H$_{2}$MnAsO$_{5}$ (C2/c, monoclinic) / DFT-r2SCAN (remark: not the ground state) / largest spin moment on one atom: 3.713 μB
SrCuO$_{6}$I(11$\bar{2}$0) (P312, trigonal), film thickness 5.1 Å / DFT-PBEsol / largest spin moment on one atom: 0.000 μB
KSmPdO$_{3}$ (C2/m, monoclinic) / PBEsol+U+D3(BJ)-ATM / largest spin moment on one atom: 4.878 μB
KOsOCl$_{4}$, substitutional calcium impurity at the potassium site in a sheet, 1/4 substitution / DFT-HSE06 / largest spin moment on one atom: 0.179 μB
Sc$_{2}$V$_{2}$As$_{3}$PO$_{16}$ (Cm, monoclinic) / DFT-r2SCAN / largest spin moment on one atom: 1.855 μB / energy of mixing from ScVP2O8 and ScVAs2O8 in the C2/m structure: 5.005 meV/atom
KIrF$_{6}$(11$\bar{2}$0) (R$\bar{3}$m, rhombohedral), film thickness 3.8 Å / HISS / largest spin moment on one atom: 1.191 μB
Gd$_{2}$OS$_{2}$(1 1 0) (P2$_{1}$/c, monoclinic), film thickness 10.6 Å / DFT-HSE06 / largest spin moment on one atom: 6.940 μB
Ca$_{3}$CoMnO$_{6}$ (R$\bar{3}$c, rhombohedral) / DFT-r2SCAN / largest spin moment on one atom: 2.641 μB
EuZnSbF(1 0 1) (P4/nmm, tetragonal), film thickness 7.7 Å / DFT-PBEsol / largest spin moment on one atom: 6.769 μB
UGeTe(1 0 0) (I4/mmm, tetragonal), film thickness 4.1 Å / HISS / largest spin moment on one atom: 2.503 μB
ScRhZn$_{4}$ (F$\bar{4}$3m, cubic), neutral rhodium vacancy defect, 24-atom supercell / DFT-PBEsol / largest spin moment on one atom: 0.082 μB
CrAl$_{8}$(0 0 1) (I4/mmm, tetragonal), film thickness 3.9 Å / DFT-PBEsol / largest spin moment on one atom: 2.985 μB
Zr2CoS4 (Cm), (010) surface, 3.6 Å film / DFT-HSE06 / largest spin moment on one atom: 1.698 μB
α-BiFeO$_{3}$ / revTPSS / largest spin moment on one atom: 3.764 μB [experimental value: ordered moment = 4.11 μB (rhombohedrally distorted perovskite, single crystal, for Fe)]
AmOCl (P4/nmm) / PBEsol+U / largest spin moment on one atom: 5.339 μB
SrRuIrO6 (P312) / DFT (LDA) / largest spin moment on one atom: 0.625 μB
Ga$_{2}$V$_{2}$O$_{7}$(0 1 0) (C2/m, monoclinic), film thickness 8.5 Å / DFT-HSE06 / largest spin moment on one atom: 1.003 μB
hexagonal La$_{2}$O$_{3}$ (P$\bar{3}$m1, trigonal), substitutional silicon impurity at the oxygen site (6-fold site), 5.56% Si doping / DFT-PBEsol (remark: doubtful: two programs disagree under PBEsol) / largest spin moment on one atom: 0.812 μB
RbGd2CuS4 (Cmcm) / DFT-PBEsol / largest spin moment on one atom: 6.900 μB
elpasolite Cs$_{2}$NaLaCl$_{6}$ (Fm$\bar{3}$m, cubic), neutral chlorine self-interstitial, 30-atom supercell / DFT-r2SCAN (remark: doubtful: the cell's symmetry or starting geometry may have kept it from a lower structure) / largest spin moment on one atom: 0.415 μB
Ce$_{4}$Cu$_{4}$O$_{4}$Te$_{3}$S (I4mm, tetragonal) / SOGGA / largest spin moment on one atom: 0.894 μB
Ba3VO6 (Cmc21) / DFT (LDA) / largest spin moment on one atom: 0.469 μB
Rb$_{2}$AgVSe$_{4}$(1 0 0) (Fddd, orthorhombic), film thickness 4.4 Å / DFT-PBEsol / largest spin moment on one atom: 2.270 μB
UBiTe (P4/nmm) / HSEsol / largest spin moment on one atom: 2.705 μB